LDA predicts that a Se-on-N substitution in GaAl3N4 (gallium aluminum nitride) in P-43m (1 in 16) has a computed largest Eg near the Fermi energy of 2.049 eV and a computed occupied-unoccupied gap of 0.000 eV. In experiments on GaAl3N4 (alloy, P63mc), the band gap is 5.2 eV (film, doped, 295 K, photoluminescence).

GGA-PBE gives Ga5AlP6 (gallium aluminum phosphide) in P1 a computed largest Eg near the Fermi energy of 1.626 eV and a computed occupied-unoccupied gap of 1.626 eV.